First-principles data

We ran r²SCAN+SOC on cubic niobium monocarbide and found that its average DOS within approximately ±0.2 eV of the Fermi level is 0.351 states/eV per atom, its average Fermi velocity is 8.422 10⁵ m/s, its VRH shear modulus G is 209.7 GPa, its VRH Young's modulus is 514.1 GPa, its stiffness matrix element C11 is 675.9 GPa and its stiffness matrix element C12 is 130.9 GPa. In the lab, it shows a shear modulus of 188 GPa (B1, 300 K), a Young's modulus of 580 GPa, a C11 of 620 GPa (rock salt, single crystal) and a C12 of 200 GPa (rock salt, single crystal). When CoFe4 [No. 166] is calculated with BLYP, the average DOS within approximately ±0.2 eV of the Fermi level is 0.506 states/eV per atom, the spin polarisation in the vicinity of the Fermi level is -11.84 % and the max. atomic spin moment ms is 2.570 μB. We ran PBE on In7P [No. 187] (remark: doubtful) and found that its average DOS within approximately ±0.2 eV of the Fermi level is 0.535 states/eV per atom. When WCrN2 [No. 187] is calculated with revPBE, the average DOS within approximately ±0.2 eV of the Fermi level is 0.750 states/eV per atom, the average Fermi velocity is 2.657 10⁵ m/s, the spin polarisation in the vicinity of the Fermi level is 46.10 % and the max. atomic spin moment ms is 1.144 μB. We ran rSCAN on VMnC2 [No. 187] and found that its average DOS within approximately ±0.2 eV of the Fermi level is 0.271 states/eV per atom. We ran LDA on rocksalt nickel(II) oxide (+0.75% biaxial strain parallel to (001)) (remark: not the ground state) and found that its average DOS within approximately ±0.2 eV of the Fermi level is 0.960 states/eV per atom, its average Fermi velocity is 4.098 10⁵ m/s and its max. atomic spin moment ms is 0.002 μB. Experiment gives unstrained NiO (Fm-3m) an ordered moment of 2 μB (for Ni, bulk). When B1 silicon carbide is calculated with PBEsol, the average DOS within approximately ±0.2 eV of the Fermi level is 0.140 states/eV per atom and the average Fermi velocity is 5.065 10⁵ m/s. When Ga2Ti2YSb [No. 99] (at 2 GPa) is calculated with SCAN, the average DOS within approximately ±0.2 eV of the Fermi level is 0.651 states/eV per atom. We ran rev-vdW-DF2 on Ge2SbScO5 [No. 156] and found that its average DOS within approximately ±0.2 eV of the Fermi level is 0.234 states/eV per atom. When Ti3HfSi2Ge2 [No. 6] (at 6 GPa) is calculated with PBEsol, the average DOS within approximately ±0.2 eV of the Fermi level is 0.269 states/eV per atom. We ran revPBE on B2 ruthenium aluminide [No. 221] (with the lattice vectors of RuGa) and found that its average DOS within approximately ±0.2 eV of the Fermi level is 0.868 states/eV per atom and its average Fermi velocity is 5.143 10⁵ m/s. When cubic Laves phase Ir2Sr (+1% biaxial strain parallel to (001)) is calculated with PBE, the average DOS within approximately ±0.2 eV of the Fermi level is 1.024 states/eV per atom. When NbHfN2 [No. 187] is calculated with PBE, the average DOS within approximately ±0.2 eV of the Fermi level is 0.423 states/eV per atom and the average Fermi velocity is 3.467 10⁵ m/s. We ran PBE on CdLuGe [No. 194] (with the lattice vectors of LuAuGe) and found that its average DOS within approximately ±0.2 eV of the Fermi level is 0.428 states/eV per atom. We ran r²SCAN on AlMn6Si [No. 200] and found that its average DOS within approximately ±0.2 eV of the Fermi level is 1.064 states/eV per atom, its spin polarisation in the vicinity of the Fermi level is 66.78 % and its max. atomic spin moment ms is 1.571 μB. We ran PBE on GaFeMo [No. 107] (+3.6% [001] uniaxial strain, lateral dimensions fixed) (remark: doubtful) and found that its average DOS within approximately ±0.2 eV of the Fermi level is 0.790 states/eV per atom and its average Fermi velocity is 2.807 10⁵ m/s. When Ga3InAs2Sb2 [No. 6] (+1.12% shear deformation between [001] and [010]) is calculated with PBE (remark: doubtful), the average DOS within approximately ±0.2 eV of the Fermi level is 0.069 states/eV per atom. When RuTiPb2O6 [No. 87] (+1.6% [001] uniaxial strain, lateral dimensions fixed) is calculated with PBEsol, the average DOS within approximately ±0.2 eV of the Fermi level is 0.305 states/eV per atom, the spin polarisation in the vicinity of the Fermi level is -60.28 %, the max. atomic spin moment ms is 1.323 μB, the total energy per atom referenced to zero strain is 2.483 meV per atom and the longitudinal stress in uniaxial tension (+) or compression (−) is 4.606 GPa. When PbNi4CaSi2 [No. 187] is calculated with PBE, the average DOS within approximately ±0.2 eV of the Fermi level is 0.661 states/eV per atom. When Nb3W2 [No. 69] is calculated with PBE, the average DOS within approximately ±0.2 eV of the Fermi level is 0.763 states/eV per atom. We ran r²SCAN on HfMoN2 [Pnnm] (+1% uniaxial strain along [010]) and found that its average DOS within approximately ±0.2 eV of the Fermi level is 0.393 states/eV per atom. When In2Zn [No. 140] is calculated with LDA, the average DOS within approximately ±0.2 eV of the Fermi level is 0.358 states/eV per atom. When ordered WGe0.5Si1.5 [No. 38] is calculated with PBEsol (remark: doubtful: the k-mesh, or the interpolation on it, may be too coarse), the average DOS within approximately ±0.2 eV of the Fermi level is 0.126 states/eV per atom. We ran PBE on half-Heusler MnPtSn [F-43m] (at 3 GPa) and found that its average DOS within approximately ±0.2 eV of the Fermi level is 0.626 states/eV per atom, its average Fermi velocity is 5.141 10⁵ m/s, its spin polarisation in the vicinity of the Fermi level is -23.10 % and its max. atomic spin moment ms is 3.666 μB. When MnPtSn (cubic half-Heusler, F-43m) at ambient pressure is measured, the ordered moment is 3.52 μB (for Mn, 2 K, powder neutron diffraction).